First-principles data

Y3Ru2Au [P4/mmm] by r²SCAN-L → volume 20.9 Å³/atom
Zr2NbIr2 [Immm] by hybrid DFT (HSE06) → density of states within about 0.2 eV of the Fermi level 0.680 states/eV per atom
ordered Rb0.5K1.5ZnAsH [Pm] by DFT (r2SCAN) → volume 26.4 Å³/atom
Cs3Rb2AuSb2 [R-3m] by DFT (r2SCAN) → hole mass (harmonic mean over directions) 1.037 m_e
AlN [Fm-3m], +1.2% biaxial strain in the (001) plane by SCAN+rVV10 → energy relative to the unstrained cell 3.475 meV/atom, mean in-plane stress, positive in tension 5.937 GPa
potassium hydrogen difluoride [R-3m] by SevenNet-l3i5 (machine-learned potential) → volume 17.7 Å³/atom; vs expt.: KHF2 (I4/mcm): volume 13.68 Å³/atom (diffraction)
full-Heusler MnCo2Al, under biaxial strain of -0.8% in the (001) plane by r²SCAN+SOC → computed band gap 0.00 eV
MgSnP2 [I-42d], +3.6% [110] uniaxial strain by DFT-PBEsol → volume 25.1 Å³/atom
Ga2Al3N5 [I4/mmm], +3.6% shear strain between [110] and [001] by DFT (r2SCAN) → computed band gap 2.45 eV; vs expt.: Ga2Al3N5 (alloy, P63mc): band gap 5.0 eV (film, 10 K, band-edge photoluminescence peak)
AsSe5F [P1] by DFT (LDA) (remark: doubtful: it includes the strain energy of another functional's geometry) → energy of formation -0.31 eV/atom
germanium ditelluride [P41212] by DFT (r2SCAN) → volume 35.1 Å³/atom
SnSi4C [Imm2] by DFT (r2SCAN) → lowest optical phonon at the zone centre (negative if imaginary) 81.54 cm⁻¹